Calculations on AsSbSTe2 (space group R3m) (at 3 GPa) with PBE+D3(BJ) yield a lowest optical phonon at the zone centre (negative if imaginary) of 55.65 cm⁻¹. Calculations on L12 Cu3Pd ((001) plane strained biaxially by -1%) with MEAM (force field) yield an energy relative to the unstrained cell of 1.061 meV/atom and a mean in-plane stress, positive in tension of -1.442 GPa. With PBE+D3, we obtain for Cd3P2 (space group Pn-3m) (remark: doubtful) a density of states within about 0.2 eV of the Fermi level of 0.109 states/eV per atom. With EAM (force field), we obtain for rhombohedral FeCu (space group R-3m) (remark: without LO-TO splitting) a highest zone-center phonon of 267 cm-1. Calculations on hexagonal ZnK6S4 (space group P63mc) (uniaxial [11-20] strain of +1.5%, laterally clamped) with r2SCAN (remark: doubtful) yield a hole mass (harmonic mean over directions) of 1.557 m_e. With PET-OMat-S (machine-learned potential), we obtain for tetragonal GaLi2PTe (space group P4/mmm) a lowest optical phonon at the zone centre (negative if imaginary) of 58.60 cm⁻¹. In experiments on InAs (P63mc), a = 4.274 Å (wurtzite). In experiments on InAs (zincblende, F-43m), the density is 5.67 g/cm³ (300 K). With PBE, we obtain for wurtzite InAs a lattice constant a of 4.367 Å, a lattice constant c of 7.174 Å, a density of 5.317 g/cm³ and a mean distance to the nearest neighbour of 2.678 Å. With MACE-MPA-0 (machine-learned potential), we obtain for rhombohedral Co9MoTa2 (space group R3m) ((0001) plane strained biaxially by +0.8%) an energy relative to the unstrained cell of 2.207 meV/atom and a mean in-plane stress, positive in tension of 3.637 GPa. Calculations on trigonal GaIn2AsSb2 (space group P3m1) (external pressure of 1.5 GPa) with PBE yield a volume of 31.0 Å³/atom. Calculations on monoclinic Ge6SiC5 (space group Cm) with PBEsol yield a density of states within about 0.4 eV of the Fermi level of 0.207 states/eV per atom. With SCAN, we obtain for trigonal HgPbTe2 (space group P3m1) (remark: doubtful: it includes the strain energy of another functional's geometry) a formation energy of -0.15 eV/atom. With MACE-MPA-0 (machine-learned potential), we obtain for monoclinic Na2H2AsI (space group Pm) (remark: doubtful: it relaxed to a cell whose proportions differ from the given one's by over 8%) a volume of 22.8 Å³/atom. With PET-OMat-S (machine-learned potential), we obtain for tetragonal Al4NiCoIr2 (space group P4/mmm) an elastic constant C44 of 123.1 GPa and a Poisson's ratio (Hill average) of 0.369. Experimentally, Ni4B3 (C2/c) has a = 6.428, b = 4.88, c = 7.819 Å (crystal structure refinement, on the paper's own axes). Experimentally, unstrained Ni4B3 (monoclinic, C2/c) has a density of 7.43 g/cm³ (theoretical density). With PBE, we obtain for monoclinic Ni4B3 (space group C2/c) ((100) plane strained biaxially by +2%) a lattice constant a of 6.278 Å, a lattice constant b of 4.993 Å, a lattice constant c of 8.004 Å, a density of 7.226 g/cm³, a mean distance to the nearest neighbour of 2.002 Å and a shortest distance from B to its first shell of neighbours of 1.878 Å. Calculations on tetragonal ordered HfSn0.5Si0.5O4 (space group I-4m2) (under uniaxial strain of -1.2% in the [110] direction) with PET-OMAD-S (machine-learned potential) yield an energy relative to the unstrained cell of 0.650 meV/atom and a uniaxial stress, positive in tension of -1.460 GPa. With PBE+D3(BJ), we obtain for hexagonal MoSeTe (space group P-6m2) (P-6m2 ordered phase, 0% dissimilar pairs) a lattice constant a of 3.384 Å, a lattice constant c of 13.21 Å, a density of 7.673 g/cm³ and a mean distance to the nearest neighbour of 2.625 Å. Calculations on HfSiC2 (space group P3m1) (-3% biaxial strain in the (0001) plane) with HSE06@PBE yield a theoretical band gap of 1.39 eV. With r2SCAN, we obtain for cubic Cd3Ta (space group Pm-3m) ((001) plane strained biaxially by -0.5%) a theoretical band gap of 0.00 eV. With PBE, we obtain for Si4GeC2Sn (space group Cm) a volume of 17.1 Å³/atom. Calculations on LaCo7O12 (space group Im-3) with PBE+U yield a volume of 9.4 Å³/atom. Calculations on In2ClBr (space group R-3m) with PBE (remark: doubtful) yield a mean electronic relative permittivity of 6.526 and a long-wavelength refractive index (mean over directions) of 2.554. Calculations on trigonal AlPdAg2 (space group P3m1) (external pressure of 2.5 GPa) with PBEsol (remark: doubtful) yield a mean Fermi velocity of 8.625 10⁵ m/s. With PET-MAD-S 1.6 (machine-learned potential), we obtain for orthorhombic ordered Na2AuSb0.5As0.5 (space group Amm2) (remark: without LO-TO splitting) a highest zone-center phonon of 211 cm-1. With PBEsol, we obtain for MgFeO2 (space group P4/mmm) a formation energy of -1.66 eV/atom. With LDA, we obtain for orthorhombic ordered PbS0.5Se0.5 (space group Amm2) (remark: without LO-TO splitting) a highest zone-center phonon of 215 cm-1. Calculations on a sheet of BiInSe2Te with PBE (remark: doubtful) yield an electron affinity of 4.87 eV. With MACE-MPA-0 (machine-learned potential), we obtain for rhombohedral ordered Sn0.2Ge0.2Si0.6 (space group R3m) ((0001) plane strained biaxially by -1%) an energy relative to the unstrained cell of 2.018 meV/atom and a mean in-plane stress, positive in tension of -1.367 GPa. Calculations on chalcopyrite InCuSe2 with r²SCAN+D4 yield a lowest optical phonon at the zone centre (negative if imaginary) of 56.52 cm⁻¹. In the lab, unstrained NiSi2 (cubic, Fm-3m) shows a density of 4.83 g/cm³ (298 K). Calculations on cubic NiSi2 (space group Fm-3m) (under uniaxial strain of +1.5% in the [001] direction) with r2SCAN yield a density of 4.883 g/cm³, a mean distance to the nearest neighbour of 2.332 Å, a shortest distance from Si to its first shell of neighbours of 2.332 Å, a longest distance from Si to its first shell of neighbours of 2.332 Å and a mean transverse strain of -0.584 %. Calculations on cubic ordered Sn0.5Ge0.5 (space group F-43m) with LDA+SOC (remark: doubtful: it includes the strain energy of another functional's geometry) yield an energy relative to the P2/c structure of -66.03 meV/atom. With LDA, we obtain for trigonal ordered W0.5Mo0.5Se1.75Te0.25 (space group P3m1) a hole mass (harmonic mean over directions) of 1.325 m_e. With r2SCAN, we obtain for In2NAs (space group P-4m2) (on the lattice of In2NP) a bulk modulus of 108 GPa.